DFT results

revPBE predicts that Sn2CO6 in C222 has a computed bandgap of 1.59 eV.

PBEsol gives manganese(II) niobate in No. 136 (+0.8% strain applied along the [110] axis) a computed bandgap of 0.36 eV.

HSE06@PBE predicts that Na3SbSeS3 in No. 160 (-2.25% biaxial strain parallel to (0001)) has a computed bandgap of 2.79 eV.

GW (G₀W₀@PBE) gives ordered Ge0.5Si0.5O2 in No. 113 a computed bandgap of 5.49 eV.

r2SCAN+D3(BJ) predicts that Ga5P2As3 in Cm has a computed bandgap of 1.49 eV. Experimentally, GaAs0.6P0.4 (alloy, F-43m) has a band gap of 1.91 eV (300 K).

HSEsol predicts that ThGa2 in I41/amd (+1.6% biaxial strain in the (001) plane, other dimensions held) has a computed bandgap of 0.00 eV. Measurements on unstrained ThGa2 (Cc type, tetragonal, I41/amd) find a band gap of 0 eV (a metal, no gap).

PBEsol gives tetragonal caesium perrhenate in No. 141 a computed bandgap of 4.20 eV.

HSE06 gives BaSnTi2O6 in No. 25 a computed bandgap of 2.32 eV.

revPBE predicts that cubic perovskite BaFeO3 (magnetic ordering: ferromagnetic) has a computed bandgap of 0.00 eV.

PBE predicts that Sr2GeMnO6 in No. 164 (at the lattice parameters of Sr2PbMnO6) has a computed bandgap of 0.93 eV.

HSE06@PBE gives a sheet of Mo2SSe3 (+1.5% uniaxial strain along a shortest lattice vector) a computed bandgap of 2.08 eV.

r2SCAN predicts that Pb3Hf2ZrO9 in No. 123 has a computed bandgap of 2.90 eV.

PBE gives TaRuRhAl in No. 99 a computed bandgap of 0.00 eV.

PBEsol predicts that Sn2CSi5 in No. 35 (-2.25% [010] uniaxial strain, lateral dimensions fixed) has a computed bandgap of 0.00 eV.

PBE0@PBE predicts that Sn3S5Se in No. 156 (biaxially strained by +1.5% in the (0001) plane, cell otherwise fixed) has a computed bandgap of 2.29 eV.

HSE06 predicts that cubic barium difluoride in No. 225 has a computed bandgap of 8.55 eV. In experiments on it, the band gap is 10.5 eV.

LAK predicts that cubic double perovskite Ba2BiTaO6 has a computed bandgap of 3.33 eV. When Ba2BiTaO6 (R-3) is measured, the band gap is 3.2 eV (film, 40 nm, optical absorption).

r2SCAN predicts that Ni4N in P-43m has a computed bandgap of 0.00 eV.

WC predicts that Ba3HfTi2O9 in Pmm2 (-0.8% biaxial strain in the (001) plane) has a computed bandgap of 2.13 eV.

PBE gives Cd3ZnSe4 in P-43m a computed bandgap of 0.60 eV.

HSE06+D3(BJ)-ATM gives In3Ag5O4 in Cm a computed bandgap of 0.16 eV.

LDA predicts that SrSnS3 in No. 62 has a computed bandgap of 0.71 eV.

r2SCAN gives WSSe in P-6m2 (P-6m2 order with 7% unlike pairs) a computed bandgap of 0.39 eV. Experiment gives WSSe (P3m1) an optical gap of 1.9 eV (film, 1 layer, 0 K, photoluminescence).

PBE gives ScIn2GaO6 in No. 146 (-1% strain applied along the [1-100] axis) a computed bandgap of 2.48 eV.

HSE06 gives ordered In0.5Al1.5O3 in No. 146 (at the lattice parameters of GaAl3O6) a computed bandgap of 5.98 eV.

GW (G₀W₀@PBE) predicts that AlGa2P3 in No. 119 (+2% biaxial strain parallel to (001)) has a computed bandgap of 1.94 eV.

r2SCAN gives nickelous carbonate in No. 167 a computed bandgap of 2.98 eV.

r2SCANh predicts that wurtzite copper monochloride (-1.6% strain applied along the [1-100] axis) has a computed bandgap of 1.87 eV. Experimentally, unstrained CuCl (F-43m) has a band gap of 3.39 eV (low temperature, exciton energy plus binding energy, exciton spectroscopy).

HSE06@PBE predicts that CdBe3F8 in No. 12 has a computed bandgap of 7.68 eV.

HSE06@PBE gives PbGeSi2O8 in No. 5 a computed bandgap of 3.67 eV.

PBE predicts that Zn2As2O7 in C2/m (on the lattice of Zn2V2O7) has a computed bandgap of 1.55 eV.

HSE06@PBE gives ordered GaTe0.25Se0.75 in No. 156 (-0.5% biaxial strain parallel to (0001)) a computed bandgap of 1.22 eV.